DFT results

formula & space group & case & method & remark & result & experimental value \\
\hline
β-Co2As2O7 & No. 12 & - & TM & doubtful & hole mass (harmonic mean over directions) 5.173 m_e & - \\
Ca2CuO4 & I4/mmm & - & DFT (PBEsol) & - & lowest optical phonon at the zone centre (negative if imaginary) 124.3 cm⁻¹ & - \\
W2IrCo & P4/mmm & - & HSEsol & - & elastic Debye temperature 446.0 K & - \\
CaSnSSe & No. 25 & - & TASK & - & mean electron effective mass 0.21 m_e & - \\
TiVTaS6 & P3m1 & - & rVV10 & without LO-TO splitting & highest zone-center phonon frequency 383 cm-1 & - \\
Mg2Pb4S5Se & No. 25 & - & DFT-LDA & - & calculated band gap 0.52 eV & - \\
WPt5 & R32 & - & EAM (force field) & without LO-TO splitting & highest zone-center phonon frequency 151 cm-1 & - \\
BiSeO & No. 139 & - & DFT (PBEsol) & doubtful: the gap is so narrow that the bands may be inverted & mean electron effective mass 0.25 m_e & - \\
CsHF & No. 12 & -1.5% uniaxial strain along [100] & DFT (PBEsol) & - & longest distance from H to its first shell of neighbours 0.773 Å; mean transverse strain 0.224 % & - \\
Pb2TaO4 & No. 139 & at 2 GPa & HSE12 & - & density of states within about 0.2 eV of the Fermi level 0.340 states/eV per atom & - \\
Li3H3P2 & No. 6 & - & r2SCAN meta-GGA & - & calculated band gap 2.22 eV & - \\
4H-Ag & P63/mmc & +1.2% uniaxial strain along [11-20] & HSE06 hybrid DFT & without LO-TO splitting & highest zone-center phonon frequency 151 cm-1 & - \\
Ti2CuZn & No. 139 & - & HSE06 hybrid DFT & - & volume 14.9 Å³/atom & - \\
Ca2PtN2 & No. 139 & - & SevenNet-l3i5 (machine-learned potential) & without LO-TO splitting & highest zone-center phonon frequency 598 cm-1 & - \\
B2PSb & No. 160 & +2% uniaxial strain along [11-20], other dimensions held & SevenNet-l3i5+D3(BJ) (machine-learned potential) & without LO-TO splitting & highest zone-center phonon frequency 706 cm-1 & - \\
HfVInN & P-3m1 & on the lattice of HfTiInN & HSE06 hybrid DFT & - & density of states within about 0.2 eV of the Fermi level 0.324 states/eV per atom & - \\
LaTaO4 & Cmc21 & +1% uniaxial strain along [010] & r²SCAN+D3(BJ) & - & mean electronic relative permittivity 4.682; long-wavelength refractive index (mean over directions) 2.164 & unstrained LaTaO4 (monoclinic P21/c): electronic permittivity = 4.63 (ceramic, 300 K, infrared reflectivity fit) \\
Be2Zn2TeS3 & Cm & - & DFT (PBEsol) & - & volume 18.4 Å³/atom & - \\
Sc2TiGaC & P4/mmm & - & PBEsol+DMFT & - & largest lasting moment of a d shell in the paramagnet 0.195 μB; largest instantaneous moment of a d shell 1.587 μB; mass enhancement of the quasiparticles 1.141 & - \\
Nb8AlGaGe2 & No. 89 & - & HSE12s & - & calculated band gap 0.00 eV & - \\
CaOBr & No. 12 & - & HSE06+D3 & - & lowest optical phonon at the zone centre (negative if imaginary) 62.53 cm⁻¹ & - \\
GaS & R-3m & -1.5% uniaxial strain along [0001] & r²SCAN+D3(BJ) & without LO-TO splitting & highest zone-center phonon frequency 369 cm-1 & GaS (3R rhombohedral R-3m): highest zone-centre phonon = 362 cm⁻¹ (film, Raman) \\
RbLi2InBr5Cl & P1 & - & HSE06 hybrid DFT & - & calculated band gap 4.20 eV & - \\
TiGa & No. 63 & - & WC & doubtful: it includes the strain energy of another functional's geometry & energy relative to the P4/mmm structure 40.13 meV/atom & - \\